* KH₄WNS₄ (I4̄): DFT (LDA) calculated band gap 1.80 eV
* sodium iodate (R3c): DFT (r2SCAN) calculated band gap 3.18 eV
* MgZn₃O₄ (P4̄3m), -4.5% uniaxial strain along [001], other dimensions held: DFT (LDA) calculated band gap 1.33 eV; vs lab value: Mg0.25Zn0.75O (alloy, wurtzite, P63mc): band gap = 3.8 eV (film, 300 K, optical absorption)
* HfTa₃Si₂ (Fmm2): mBEEF calculated band gap 0.00 eV
* SrRu₂GeAs (I4mm): DFT (r2SCAN) calculated band gap 0.00 eV
* Ca₂AuBi (Immm): HISS (remark: doubtful: the k-points may have missed a band edge, or a crossing of bands) calculated band gap 0.00 eV
* Ba₂SrWO₆ (R3̄): r2SCANh calculated band gap 4.21 eV
* hexagonal molybdenum monophosphide, +0.5% biaxial strain in the (0001) plane: hybrid DFT (HSE06) calculated band gap 0.00 eV; vs lab value: unstrained MoP (P-6m2): band gap = 0 eV (a metal, no gap)
* Cs2CaMgI2Br4 (I4/mmm): DD-r2SCANH calculated band gap 6.15 eV
* Ga₃AlSb₂PN (Pm): BLYP calculated band gap 0.00 eV
* CdAl₂Te₄ (P4̄2m): DFT (r2SCAN) calculated band gap 1.89 eV
* Na₂HgO₂ (I4/mmm), -1% uniaxial strain along [100]: B3LYP calculated band gap 3.32 eV